Calculated properties

crystal & symmetry & method & heat of formation [eV per atom] & experiment \\
\hline
orthorhombic CsMnAuTe$_{2}$ & Cmme & r²SCAN+rVV10 & -0.73 & - \\
LiYCu2Al2 & Cmmm & DFT-r2SCAN & -0.35 & - \\
tetragonal Li$_{3}$Pt$_{2}$Bi$_{2}$ & P-4m2 & r²SCAN+rVV10 & -0.50 & - \\
PdBi & Cmcm & DFT-PBE & -0.29 & - \\
orthorhombic LiI·H$_{2}$O & Pmm2 & vdW-DF3-opt2 & -1.14 & LiI(H2O)1 (phase not stated): formation enthalpy = -141.09 kcal/mol, or -1.2237 eV/atom (298 K) \\
monoclinic Sr$_{2}$GeS$_{4}$ & P2$_{1}$ & r²SCANh & -1.66 & - \\
orthorhombic Nd$_{2}$TiO$_{2}$Se$_{3}$ & Cmcm & DFT-r2SCAN & -2.60 & - \\
trigonal molybdenum sulfoselenide (MoSeS) & P-3m1 & HSE06+D3 & -0.86 & - \\
Li2InGaO4 & Pc & r²SCAN+rVV10 & -2.08 & - \\
trigonal Sc$_{6}$Rh$_{30}$Ge$_{19}$ & P-3 & DFT-r2SCAN & -0.73 & - \\
rhombohedral BeB$_{2}$N$_{2}$ & R-3m & DFT-r2SCAN & -0.53 & - \\
trigonal Pb$_{3}$Zn$_{4}$S$_{4}$ & P3m1 & DFT-PBEsol & -0.50 & - \\
hexagonal NdPtSb & P6$_{3}$mc & r²SCAN+rVV10 & -1.26 & - \\
GaCl & Fm-3m & r²SCAN+D3 & -0.72 & - \\
monoclinic (NO$_{2}$)ClF$_{4}$ & C2/m & r²SCAN+D4 & -0.59 & - \\
Zr5Ir3P & P63/mcm & DFT-r2SCAN & -0.94 & - \\
cubic PbPoF$_{6}$ & Fm-3m & r²SCAN+rVV10 & -2.38 & - \\
triclinic CuGa$_{2}$Si$_{2}$As$_{5}$ & P1 & DFT-HSE06 & -0.24 & - \\
LiCu2VS4 & P-42m & DFT-PBEsol & -0.77 & - \\
Ti3VSn2N2 & P3m1 & DFT-r2SCAN & -1.04 & - \\
ThBi3Te & P4/nmm & vdW-DF-cx & -0.48 & - \\
Nb10O23I4 & Cmm2 & r²SCAN+rVV10 & -2.60 & - \\
beta-GaO(OH) & Pmn21 & r²SCAN+rVV10 & -1.77 & GaO(OH) (Pnma): formation enthalpy = -705.1 kJ/mol (powder, from solubility measurements and heat-capacity entropy) \\
AgAuO2 & C2/m & DFT-HSE06 & -0.02 & - \\